Calculations on HgZnSe2 [Pmc21] with revPBE0 yield a theoretical smallest direct gap of 1.645 eV.

With r2SCAN, we obtain for PbZn3S3Te [R3m] a formation energy of -0.69 eV per atom.

With evGW@r²SCAN, we obtain for NbVO5 [P4/nmm] (+2% uniaxial strain along [001], other dimensions held) a theoretical band gap of 4.10 eV.

Calculations on C5H13Cl3N2Zn [P21] (at 8 GPa) with rVV10 yield a volume of 8.5 Å³ per atom. Measurements on C5H13Cl3N2Zn (P21) at ambient pressure find a volume of 11.21 Å³/atom (293 K, diffraction).

Calculations on Sc2OS2 [P4/nmm] (+2.4% biaxial strain in the (001) plane) with HSE06 yield a theoretical band gap of 0.79 eV.

Calculations on ZnCu2Al3 [P4/mmm] with SevenNet-0 (machine-learned potential) (remark: doubtful: it relaxed to a cell whose proportions differ from the given one's by over 8%) yield a formation energy of -0.09 eV per atom.

With r2SCAN, we obtain for Ge2ZrSnO6 [P4/mmm] a formation energy of -1.66 eV per atom.

Calculations on RuNi2AlC [P4/mmm] with LDA yield a density of states within about 0.2 eV of the Fermi level of 0.480 states/eV per atom.